{"formula": "Na2BiSbSe4", "sg": "Cm", "xc": "r²SCAN", "volume [Å³/atom]": 26.7}
{"formula": "BaY2S4", "sg": "Pnma", "xc": "HSEsol", "volume [Å³/atom]": 24.9}
{"formula": "HgPb", "sg": "P63/mmc", "xc": "r²SCAN", "volume [Å³/atom]": 28.2}
{"formula": "germanium selenide", "sg": "P213", "xc": "r²SCAN", "volume [Å³/atom]": 25.0, "lab value": "GeSe (Pnma): volume = 22.91 Å³/atom (diffraction)"}
{"formula": "BeTe", "sg": "R3m", "xc": "r²SCAN", "volume [Å³/atom]": 22.6}
{"formula": "ZnMoN2", "sg": "R3m", "xc": "rev-vdW-DF2", "volume [Å³/atom]": 10.5}
{"formula": "Al6As4O15", "sg": "P-1", "xc": "r²SCAN", "volume [Å³/atom]": 12.9}
{"formula": "KAuS", "sg": "Cmcm", "xc": "r2SCAN+rVV10", "volume [Å³/atom]": 26.3, "lab value": "volume = 26.89 Å³/atom (diffraction)"}
{"formula": "Ti3InO", "sg": "Pm-3m", "xc": "r²SCAN", "volume [Å³/atom]": 14.8}
{"formula": "CuAu-ordered copper aluminum diselenide", "sg": "P-4m2", "xc": "r2SCAN+rVV10", "volume [Å³/atom]": 21.3, "lab value": "CuAlSe2 (I-42d): volume = 21.54 Å³/atom (diffraction)"}
{"formula": "NiAs-type VP", "sg": "P63/mmc", "xc": "r²SCAN", "volume [Å³/atom]": 14.0, "lab value": "volume = 13.62 Å³/atom (diffraction)"}
{"formula": "LiCaCuSiS4", "sg": "P31", "xc": "r²SCAN", "volume [Å³/atom]": 19.9}